First-principles data

- B-tantalum pentoxide, (1 1 0) surface plane, 9.1 Å slab: HSEsol ionization energy 7.64 eV
- CsRbTe3 (space group Cmc2_1, #36), (1 1 0) surface plane, 20.5 Å slab: AM05 ionization energy 3.67 eV
- CaLa2HfO6 (space group P2_1/c, #14), (0 1 0) surface plane, 11.9 Å slab: r2SCAN meta-GGA ionization energy 5.55 eV
- InAl3BAs5 (space group R3m, #160), (11-20) surface plane, 5.9 Å slab: TASK ionization energy 4.80 eV
- LaOH (space group F-43m, #216), (1 1 0) surface plane, 7.9 Å slab: r2SCAN+rVV10 ionization energy 4.61 eV
- Ba3Si2As4 (space group C2/c, #15), (0 0 1) surface plane, 6.5 Å slab: DFT (PBEsol) (remark: doubtful: this method may have relaxed the cell to another structure than the given one) ionization energy 3.67 eV
- tin sesquioxide (space group C2/m, #12), sheet, 1-layer: r2SCAN+D3(BJ) ionization energy 5.62 eV
- BaTlAs (space group P3m1, #156), (11-20) surface plane, 6.9 Å slab: HISS+SOC ionization energy 3.55 eV
- Li2MgZnN2 (space group R3m, #160), (11-20) surface plane, 5.2 Å slab: r2SCAN+D4 ionization energy 3.77 eV
- BaCuSeF (space group P4/nmm, #129), (1 0 0) surface plane, 4.2 Å slab: DFT-LDA ionization energy 3.96 eV; vs expt.: BaCuSeF (P4/nmm): ionisation energy = 5.17 eV (film, XPS/UPS)
- Hf4S7Se, sheet: SCAN+rVV10 ionization energy 6.39 eV
- SrSnF6 (space group Fm-3m, #225), (0 0 1) surface plane, 17.5 Å slab: r2SCAN meta-GGA ionization energy 9.52 eV
- InGa4PAs4 (space group R3m, #160), (11-20) surface plane, 8.1 Å slab: r2SCAN+D3(BJ)-ATM ionization energy 5.28 eV
- AgHS (space group Aem2, #39), sheet, 2-layer-thick film: rev-vdW-DF2 ionization energy 5.30 eV
- GeS, neutral S vacancy in a sheet, 32-atom cell: HSE06 hybrid DFT (remark: doubtful) ionization energy 6.19 eV
- InAlS2 (space group Ima2, #46), (0 1 0) surface plane, 9.0 Å slab: mBEEF ionization energy 5.90 eV